Ce7Ni3 (P63mc) was studied in HSEsol, where its a equals 9.772 angstrom and its lattice parameter c equals 6.372 angstrom.
Within B3LYP, CuAs2O4 (P42/mbc) is found to have an a of 9.199 angstrom and a lattice parameter c of 5.631 angstrom. Measurements on it find a = 8.59, c = 5.57 Å (trippkeite, single crystal, X-ray diffraction).
Within RPBE, delafossite CuFeO2 (R-3m) is found to have an a of 3.104 angstrom and a lattice parameter c of 17.320 angstrom. In experiments on it, a = 3.03, c = 17.13 Å (delafossite).
Within r²SCAN+rVV10, Tl₆SeI₄ (#128) is found to have an a of 9.126 angstrom and a lattice parameter c of 9.696 angstrom. Measurements on it find a = 9.18, c = 9.68 Å.
Within revPBE, LiTi₂O₄ spinel is found to have an a of 8.505 angstrom. In the lab, it shows a = 8.405 Å (spinel, 300 K).
NiTa2O6 (P42/mnm) was studied in DFT (PBE), where its a equals 4.783 angstrom and its lattice parameter c equals 9.107 angstrom. Experimentally, it has a = 4.71, c = 9.12 Å (tetragonal, FeTa2O6 type).
YAu₃ (#59) was studied in r²SCANh, where its a equals 4.993 angstrom, its unit-cell edge length b equals 6.300 angstrom and its lattice parameter c equals 5.051 angstrom.
sillenite Bi₁₂TiO₂₀ was studied in HSE06+D3, where its a equals 10.058 angstrom. In experiments on it, a = 10.188 Å (X-ray diffraction).
Within B3LYP, KAg₂SbS₃ (#2) is found to have an a of 7.016 angstrom, a unit-cell edge length b of 9.768 angstrom, a lattice parameter c of 11.305 angstrom, a lattice angle α of 92.07 deg, a β angle of 92.43 deg and an angle between the a and b axes of 89.57 deg.
L10 TiRh was studied in rev-vdW-DF2, where its a equals 2.940 angstrom and its lattice parameter c equals 3.400 angstrom. In the lab, TiRh (P4/mmm) shows a = 2.951, c = 3.354 Å (diffraction).
NaClO3 (P213) was studied in r²SCANh, where its a equals 6.523 angstrom. As measured, it has a = 6.58 Å (G0_1 (NaClO3 type), diffraction).
ThS (#225) was studied in HSEsol, where its a equals 5.651 angstrom. Experimentally, it has a = 5.685 Å (NaCl type, 298 K).